Calculated properties

## Na₅InF₈ [R-3m, #166], initial space group R-3m
sX-LDA results
theoretical minimum direct band gap: 6.740 eV
median of the energy distribution of optical transitions: 16.00 eV

## W3MoSe6Te2 [Pmm2], +6.75% shear strain between [010] and [001]
HSE06@PBE results
theoretical minimum direct band gap: 1.326 eV

## C₇H₈N₄Te [P2₁, #4]
rMGGAC results
theoretical minimum direct band gap: 1.889 eV

## ThRhAs [F-43m]
TASK results
theoretical minimum direct band gap: 1.086 eV

## germanium diselenide (GeSe₂) [I-42d, #122], 4 GPa
mBJ results
theoretical minimum direct band gap: 2.398 eV
lab value: GeSe2 (P21/c) at ambient pressure: band gap = 2.5 eV (crystalline)

## tungsten ditelluride (WTe₂) [P-6m2, #187], biaxial ε∥ = -1%, (0001) plane
HSE06 hybrid DFT results
theoretical minimum direct band gap: 1.519 eV

## LiGaS2 [I-42d]
HSE06 hybrid DFT results
theoretical minimum direct band gap: 4.277 eV
median of the energy distribution of optical transitions: 7.933 eV
lab value: LiGaS2 (Pna21): optical gap = 4.02 eV (at 80 K, from a Tauc plot of absorption, on a single crystal)

## AuBiO₂ [P6₃/mmc, #194]
HSE06 hybrid DFT results
remark: doubtful: differences from other cells or methods may come from unequal k-meshes, smearings or other settings
theoretical minimum direct band gap: 2.646 eV